Computed values

We ran LDA on Cs2SiCl5F [I4mm] and found that its electron effective mass m* is 0.69 mₑ. When Pb3S2Se [P-3m1] is calculated with PET-OMat-S (machine-learned potential) (remark: without LO-TO splitting), the maximum zone-center phonon frequency (no LO-TO splitting) is 215 cm^-1. When Si (001) (H-terminated 16.3 Å slab) is calculated with GGA-PBEsol, the computed smallest valence-to-conduction band gap at the same k-point is 0.805 eV. Measurements on bulk Si (Fd-3m) find a smallest direct gap of 3.4 eV (298 K, at Γ). When a carbon-for-nitrogen substitution (site 3 of 5) in Sc3InN4 [Pmmm] (1 in every 16 substituted) is calculated with HSE, the computed maximum bandgap in the neighbourhood of the Fermi energy is 0.549 eV and the computed gap between the highest occupied and lowest unoccupied levels is 0.000 eV. We ran WC on a sheet of MoSe2 and found that its ionization potential (IP) is 5.38 eV. We ran GGA-PBE on W2CO (11-20) [P3m1] (8.8 Å slab) and found that its mean density of states in a window of roughly ±0.2 eV centred on E_F is 0.342 states/eV per atom. We ran GGA-PBE on a neutral Mg vacancy (next to 8 Li, 2 Mg and 4 Si) in Li2MgSi [P-43m] (32-atom cell, from the pure elements) (remark: doubtful: it includes the strain energy of another functional's geometry) and found that its ΔE_f is 0.38 eV. We ran PBE+D3(BJ) on BiSb5Te9 [Cm] and found that its a is 20.10 Å, its b is 4.291 Å, its unit-cell edge length c is 14.06 Å, its calculated density is 6.839 g/cm3, its mean nearest-neighbor separation is 3.036 Å and its angle between the a and c axes of the conventional cell is 128.1 °. When GaAl2PAs2 (010) [Imm2] (6.0 Å slab) is calculated with revPBE+D3(BJ), the ionization potential (IP) is 5.24 eV. We ran HSE06@PBE on Ag4SeTe [Pc] and found that its computed smallest valence-to-conduction band gap at the same k-point is 0.512 eV. When HfTiO4 [I-4m2] is calculated with rSCAN, the computed smallest valence-to-conduction band gap at the same k-point is 2.864 eV. When β-Co is calculated with GGA-PBEsol, the mean density of states in a window of roughly ±0.4 eV centred on E_F is 1.171 states/eV per atom, the DOS spin polarization near E_F is -50.33 % and the maximum atom-resolved spin moment is 1.604 μ_B. As measured, Co (cubic close-packed (fcc), nanocrystalline, Fm-3m) has an ordered moment of 1.8 μB (film, 21.6 nm, for Co, 300 K, SQUID magnetometry). When a nitrogen-for-oxygen substitution (site 2 of 3) in SrLaAlO4 [I4mm] (1 in every 20 substituted) is calculated with GGA-PBEsol, the a is 3.762 Å, the unit-cell edge length c is 12.46 Å, the avg. dopant–NN distance is 2.010 Å and the relative variation of the volume per atom is 0.617 %. When the (11-20) surface of Hg2SeTe [P3m1] (8.9 Å film) is calculated with PET-MAD-S 1.6 (machine-learned potential), the surface energy is 0.15 J/m2. When a neutral missing carbon atom (site 1 of 3) in Ta3NbC4 [Pmmm] (supercell size: 32 atoms, reference: pure elements) is calculated with PET-MAD-S 1.6 (machine-learned potential), the ΔE_f is 0.59 eV. When a (001) slab of zabuyelite (Li2CO3) [C2/c] (5.6 Å slab) is calculated with GGA-PBEsol, the ionization potential (IP) is 6.04 eV. We ran LDA on Co2NiSi6 [P-3m1] and found that its a is 3.754 Å and its unit-cell edge length c is 9.145 Å. When γ''-FeN (110) (7.5 Å slab) is calculated with GGA-PBE (remark: doubtful), the mean density of states in a window of roughly ±0.2 eV centred on E_F is 0.595 states/eV per atom. We ran MACE-MPA-0 (machine-learned potential) on WGeSi [Cm] and found that its enthalpy of formation is -0.13 eV/atom. We ran GGA-PBEsol on a neutral missing tellurium atom (3-fold site) in Ga2Te5 [I4/m] (28-atom supercell) and found that its computed maximum bandgap in the neighbourhood of the Fermi energy is 0.485 eV and its computed gap between the highest occupied and lowest unoccupied levels is 0.485 eV. Experiment gives Ga2Te5 (I4/m) a smallest direct gap of 1.36 eV (film, optical absorption corrected for scattering). We ran GGA-PBE on Si6Sn5Ge [Cm] and found that its energy of mixing ΔE_mix (reference states: SiGe and SiSn, both in space group Cm) is -8.646 meV/atom. We ran LDA on a neutral B vacancy in w-BN [P63mc] (48-atom cell, B-rich) (remark: doubtful: it includes the strain energy of another functional's geometry) and found that its ΔE_f is 8.79 eV. When Au substituting for Pd (site 2 of 3) in Y3Pd4 [R-3] (1 in 16) is calculated with optB88-vdW (remark: doubtful: it includes the strain energy of another functional's geometry), the substitution energy E_sub is 0.16 eV. We ran LAK on MgGeN2 (11-20) [P3m1] (9.6 Å slab) and found that its computed smallest valence-to-conduction band gap at the same k-point is 1.387 eV. Measurements on MgGeN2 (Pna21) find a band gap of 4.28 eV (film, optical transmittance). When Na2InAgH4O4 [I-42m] is calculated with r²SCAN, the electron effective mass m* is 0.65 mₑ. When CrWMo2O12 [P4] is calculated with GGA-PBEsol, the enthalpy of formation is -1.91 eV/atom. When WSeTe [P6_3mc] is calculated with GGA-PBE, the directionally averaged hole effective mass (harmonic mean) is 0.921 mₑ. When Nb substituting for W in WTaTe4 [P-6m2] (1 in 4) is calculated with GGA-PBE (remark: doubtful: it includes the strain energy of another functional's geometry), the substitution energy E_sub is -1.28 eV. We ran GGA-PBEsol on W2CrMoO12 [Pmm2] (remark: doubtful: the cell and its end members may not have kept one structure) and found that its energy of mixing ΔE_mix (reference states: WMoO6 and WCrO6, both in space group Amm2) is 17.07 meV/atom. We ran GGA-PBEsol on Li2CaGeO4 (100) [I-42m] (7.7 Å slab) and found that its electron affinity is 3.63 eV. We ran GGA-PBEsol on a 2D sheet of NbWTe3S (remark: doubtful) and found that its workfunction is 4.74 eV. We ran GGA-PBE on TlTi5Se8 [C2/m] and found that its mean density of states in a window of roughly ±0.4 eV centred on E_F is 0.720 states/eV per atom.